DFT results

| compound | space group | system | theory | remark | theoretical band gap [eV] | experiment |
|---|---|---|---|---|---|---|
| B6P | R-3m, #166 | +1% uniaxial strain along [0001] | DFT (PBEsol) | - | 2.4 | unstrained B6P (R-3m): band gap = 3.35 eV |
| ordered W0.5Mo0.5SeTe | P-6m2, #187 | +2.4% biaxial strain in the (0001) plane, other dimensions held | DFT-LDA | - | 0.3 | - |
| Ga2B2N3As | Pmm2, #25 | - | PBE0 | - | 2.4 | - |
| YbNaS2 | R-3m, #166 | +1% uniaxial strain along [0001] | HSE06 hybrid DFT | 4f levels left out | 3.3 | unstrained YbNaS2 (R-3m): band gap = 2.7 eV (optical absorption) |
| HgSn2SeTe2 | P-3m1, #164 | -1.5% biaxial strain in the (0001) plane, other dimensions held | WC | - | 0.0 | - |
| MoHfN2 | P3m1, #156 | on the lattice of TiMoN2 | DFT-LDA | - | 0.0 | - |
| NiPt2CoSi2 | R3m, #160 | at 12 GPa | WC | - | 0.0 | - |
| K3ClBr2 | P-6m2, #187 | P-6m2 order with 19% unlike pairs | rSCAN | - | 4.8 | - |
| VHfSi2 | Pmmm, #47 | - | r2SCAN meta-GGA | - | 0.0 | - |
| Te2SiO6 | P2_1/c, #14 | - | DFT-LDA | - | 3.4 | - |
| beta-CrPO4 | - | - | PBE0 | not the ground state | 4.4 | - |
| KBiZr2O6 | Pmm2 | at 5 GPa | DFT (PBE) | - | 3.4 | - |